Simulation summary

PBE+D3(BJ) predicts that a sheet of NbS2 (two layers, turned 180°, S over Nb) has an average DOS within approximately ±0.2 eV of the Fermi level of 0.586 states/eV per atom and a binding energy per unit area between the two layers of 0.532 J m⁻².
PBE predicts that ordered PbS₀.₂₅Se₀.₂₅Te₀.₅ in Pm has a theoretical VBM–CBM gap of 0.56 eV.
GLLB-SC predicts that GaSbSe₃ in Cc has an electron band mass of 0.59 m₀.
LDA gives Y2MnNiO6 in P-6m2 (1 + 1 superlattice) an atomic volume of 11.6 Å3/atom.
SCAN predicts that a two-dimensional (2D) nanosheet of tantalum(IV) selenide (TaSe₂) (bilayer, 180° twist, Se on top of Ta) has a work function φ of 5.56 eV.
PET-OMat-S (machine-learned potential) gives ordered Ru₂ZnSn₀.₅Ge₀.₅ in P4/mmm ((3,3) superlattice) an atomic volume of 14.6 Å3/atom.
HSE06@PBE gives a sheet of PbCl2 (two layers, parallel, Cl over Pb) an ionization potential of 7.99 eV.
RPBE predicts that ordered Ge₀.₅Sn₀.₅O₂ in P2₁/m has an electron band mass of 0.18 m₀.
PBE+D3 predicts that a two-dimensional (2D) nanosheet of InBiPBr (remark: doubtful: it includes the strain energy of another functional's geometry) has a formation energy per atom of -0.23 eV atom⁻¹.
PBEsol predicts that KLiTe (potassium lithium telluride) in P4/nmm has a unit-cell parameter a of 4.775 angstrom, a c-axis lattice parameter of 7.646 angstrom, a density of 3.308 g/cm³, a mean NN distance of 3.060 angstrom and an average bond length from K to its 9 closest atoms of 3.521 angstrom. As measured, KLiTe (P4/nmm) has a = 4.839, c = 7.717 Å (diffraction).
LDA predicts that ZrTiSe2S2 in P-3m1 (2 + 2 superlattice) has a C33 of 54.30 GPa, a C44 of 16.91 GPa, a maximum phonon frequency at Γ (simulation cell) of 359.5 cm-1 and a Poisson's ratio (Voigt–Reuss–Hill average) of 0.210.
PET-OMat-S (machine-learned potential) predicts that PtNiSi2 in Pmn21 has a formation energy per atom of -0.55 eV atom⁻¹.